First-principles data

At the DFT-PBEsol level, AuAgPd8 [#10] shows a B0 of 192 GPa.

According to DFT-PBEsol, Zn5MgS6 [#21] has a static dielectric constant κ of 8.6.

At the PBEsol+DMFT level, AlFe2Ti [#123] (-2.25% equibiaxial strain in (100)) shows a calculated VBM–CBM gap of 0.00 eV.

At the WC level, Al3InSbAs3 [#156] (+1% equibiaxial strain in (0001)) shows a calculated VBM–CBM gap of 0.36 eV.

At the DFT-HSE06 level, Zn3HgMgTe5 [#44] shows a mean atomic volume of 31.1 Å^3/atom.

At the r2SCAN+D3(BJ) level, WTiS2Se2 [P-6m2] shows a mean atomic volume of 19.8 Å^3/atom.

According to PET-OMat-S (machine-learned potential), YPt2Ge2 [I4/mmm] has an E_form of -0.81 eV atom⁻¹.

According to DFT-r2SCAN, KRbH2S2O6 [#1] (uniaxially strained by -3% along [001]) has a calculated VBM–CBM gap of 5.35 eV.

At the SG4 level, PbSnBeMgP4 [#82] shows a mean atomic volume of 22.4 Å^3/atom.

At the DFT-PBEsol level, Al2Sr3O6 [#139] (+2.4% equibiaxial strain in (100)) shows a calculated VBM–CBM gap of 1.95 eV. When unstrained Al2Sr3O6 (Pa-3) is measured, the band gap is 6.3 eV.

At the PBEsol+DMFT level, PtCoMnMg [#111] shows a largest lasting magnetic moment of any d shell in the paramagnetic regime of 3.591 μB and a max. instantaneous d moment of 3.735 μB.

According to HSE03, Lu4Co2NiZn [R-3m] has a DOS within ~0.2 eV of EF of 0.600 states/eV per atom.

According to DFT-r2SCAN, CuAuRb2Se2 [#12] has an E_form of -0.86 eV atom⁻¹.

At the PET-OMAD-S (machine-learned potential) level, chalcopyrite CdGeP2 [I-42d] (+0.8% biaxial strain in the (110) plane) shows a mean atomic volume of 22.3 Å^3/atom. Measurements on unstrained CdGeP2 (I-42d) find a volume of 22.15 Å³/atom (diffraction).

According to r2SCAN+D3(BJ), C6H14Se5 [C2] (at 3 GPa) has an electron effective mass of 0.88 m_e.

At the r2SCAN+D3(BJ) level, C4H12F4O2Se2Sn2 [P-1] (at 1.5 GPa) shows a maximum first-shell bond length around oxygen of 1.715 Å and a relative volume change of -8.318 %.

According to PET-OMat-S (machine-learned potential), Sb2WO6 [C2/m] has a lowest zone-centre optic mode frequency (negative when imaginary) of -120.4 cm⁻¹.

At the DFT-HSE06 level, Mg2PbZnS4 [P3m1] shows a calculated VBM–CBM gap of 2.05 eV.

At the DFT-HSE06 level, PtIrBaO6 [#149] shows a mean atomic volume of 15.3 Å^3/atom.

According to PET-OMat-S (machine-learned potential), CdPrCsSe3 [#63] has a mean atomic volume of 34.9 Å^3/atom. As measured, it has a volume of 32.43 Å³/atom (153 K, diffraction).

According to rev-vdW-DF2, Al2MgS4 [#166] (remark: doubtful) has an electron effective mass of 0.27 m_e.

According to DFT-HSE06, InGeBi [#8] has a mean atomic volume of 26.3 Å^3/atom.

According to PBEsol+DMFT, ZrTiCN [#160] (uniaxially strained by -0.8% along [1-100]) has a largest lasting magnetic moment of any d shell in the paramagnetic regime of 0.048 μB, a max. instantaneous d moment of 1.471 μB and a mass enhancement factor of 1.077.

At the DFT-HSE06 level, cubic CaSiO3 perovskite [Pm-3m] shows a mean atomic volume of 9.1 Å^3/atom. As measured, CaSiO3 (P-1) has a volume of 13.36 Å³/atom (diffraction).